Computed values

CoBr2, sheet, parallel bilayer, Br-on-Br stacking | LDA (VWN) | net spin moment: 1.00 μB per atom
PdRuFe4 (space group Cmmm), m/n superlattice, m = 1, n = 1 | PBE | cell volume per atom: 13.0 Å3/atom
ordered Mg0.5Cd0.5Te (space group P-4m2) | PBE (remark: doubtful: it includes the strain energy of another functional's geometry) | formation enthalpy: -0.65 eV atom⁻¹
NaLaTiSnO6 (space group P4mm), m/n superlattice, m = 1, n = 1 | SevenNet-l3i5 (machine-learned potential) | ω_max(Γ) of the simulation cell: 744.7 cm-1
ε-TiH2 (space group I4/mmm) | PBEsol | formation enthalpy: -0.60 eV atom⁻¹ [experimental value: formation enthalpy = -144 kJ/mol (the most negative of five values that differ by 15%)]
WTe2, sheet | rev-vdW-DF2 | formation enthalpy: 0.03 eV atom⁻¹
GaSe, sheet, bilayer, 180° twist, Se above a hollow site | HSE06@PBE | conduction band minimum below the vacuum level: 3.65 eV
ordered Nb2Al0.5Ga0.5C (space group P-6m2), m/n superlattice, m = 1, n = 1 | PBEsol | average DOS within approximately ±0.4 eV of the Fermi level: 0.401 states/eV per atom
SnGeSeTe (space group P4mm) | r2SCAN (remark: doubtful: it includes the strain energy of another functional's geometry) | formation enthalpy: -0.20 eV atom⁻¹
Sc2In2AlGaN6 (space group Cm), 2 + 2 superlattice | PBE | formation enthalpy: -0.80 eV atom⁻¹
4H-ZnSe | AM05 | hole effective mass (harmonic mean over directions): 0.266 m₀ [experimental value: ZnSe (zincblende, F-43m): hole mass = 0.6 m_e]
CrFeTe2 (space group Pmma), 1 + 1 superlattice | r2SCAN (remark: not the ground state) | average DOS within approximately ±0.4 eV of the Fermi level: 0.714 states/eV per atom | near-E_F spin polarization: -30.35 % | maximum local spin moment: 3.558 Bohr magnetons